DFT results

Calculations on the (0001) surface of LaLuO3 [R-3] (10.2 Å film) with TASK (remark: doubtful) yield a calculated smallest direct gap of 2.642 eV. Experimentally, bulk LaLuO3 (perovskite, Pnma) has an optical gap of 5.6 eV. With N12-SX, we obtain for the (11-20) facet of YAlCO [P63mc] (6.9-Å-thick slab) a calculated smallest direct gap of 2.307 eV. With HISS, we obtain for the (001) facet of LaAl3O6 [C2/c] (8.2-Å-thick slab) a calculated smallest direct gap of 5.550 eV. With HISS, we obtain for an ultrathin sheet of W3Mo2S6Se4 [Cm] (1-layer) a calculated smallest direct gap of 2.166 eV and a hole eff. mass (directional harmonic avg.) of 0.396 m_e. Calculations on the (111) facet of ceria (CeO2) (12.5-Å-thick slab) with hybrid DFT (HSE06) yield a calculated smallest direct gap of 3.677 eV. In the lab, bulk CeO2 (fluorite, Fm-3m) shows a smallest direct gap of 3.37 eV (powder, diffuse reflectance). With HISS, we obtain for the (110) facet of Ca2Ge3O8 [C2/m] (15.4-Å-thick slab) a calculated smallest direct gap of 5.854 eV. With HISS, we obtain for the (010) surface of Ca2HfPbO6 [P21/c] (8.7 Å film) a calculated smallest direct gap of 3.925 eV. Calculations on the (101) facet of anatase TiO2 (7.0-Å-thick slab) with HSE12s yield a calculated smallest direct gap of 5.307 eV. Measurements on bulk TiO2 (anatase, I41/amd) find a smallest direct gap of 3.5 eV.